Simulation summary

Formula & Space group & Case & Theory & Remark & Result & experiment \\
\hline
WVSi$_{2}$ & #187 & - & PBEsol & doubtful: two programs disagree under PBEsol & phonon-limited resistivity at 300 K 20 μΩ cm & - \\
AgSbO$_{3}$ & #12 & - & HSE06 & - & calculated band gap 1.9 eV & AgSbO3 (phase not stated): band gap 2.58 eV \\
Sn7Ge4Si & P3m1 & - & r2SCAN & - & lattice constant a 4.373 Å; lattice constant c 21.52 Å; density 5.356 g/cm³; mean distance to the nearest neighbour 2.660 Å & - \\
Ca$_{2}$AgSb & #225 & - & LDA & without LO-TO splitting & highest zone-center phonon frequency 185 cm-1 & - \\
MgHfIrTl & #216 & - & HSE06 & without LO-TO splitting & highest zone-center phonon frequency 278 cm-1 & - \\
CsRbAuP & P21/m & - & optB88-vdW & - & formation energy -0.6 eV/atom & - \\
Ba$_{4}$Ga$_{4}$Al$_{3}$Si & #121 & - & MS0 & doubtful: it includes the strain energy of another functional's geometry & energy of mixing from BaGaAl and BaGaSi in the P4/nmm structure 16.85 meV/atom & - \\
CuAsSe & #164 & - & optB86b-vdW & - & volume 22 Å³/atom & CuAsSe (Pbcn): volume 21.29 Å³/atom (diffraction) \\
PbBi$_{2}$SnO$_{6}$ & #146 & - & LDA & doubtful: the cell is unstable against strain in DFT & bulk modulus 92 GPa & - \\
InGa2Al3P6 & P-4m2 & at 1.5 GPa & GFN1-xTB (tight binding) & - & volume 22 Å³/atom & - \\
Ni$_{6}$SiSb & #123 & - & HISS & - & volume 11 Å³/atom & - \\
SnSi$_{7}$ & #8 & (001) plane strained biaxially by -1.6% & GFN1-xTB (tight binding) & - & energy relative to the unstrained cell 5.265 meV/atom; mean in-plane stress, positive in tension -2.324 GPa & - \\
RbTlIn$_{2}$Cl$_{4}$ & #10 & (010) plane strained biaxially by +1.2% & DD-RSH-CAM & - & calculated smallest direct gap 3.811 eV & - \\
NaGaPH & #156 & - & PET-MAD-S 1.6 (machine-learned potential) & - & volume 17 Å³/atom & - \\
BaPtSn$_{3}$ & #107 & - & PBEsol & - & density of states within about 0.4 eV of the Fermi level 0.339 states/eV per atom & - \\
Ba$_{2}$In$_{2}$O$_{5}$ & #121 & - & r2SCAN+D3(BJ) & - & static dielectric constant 16 & - \\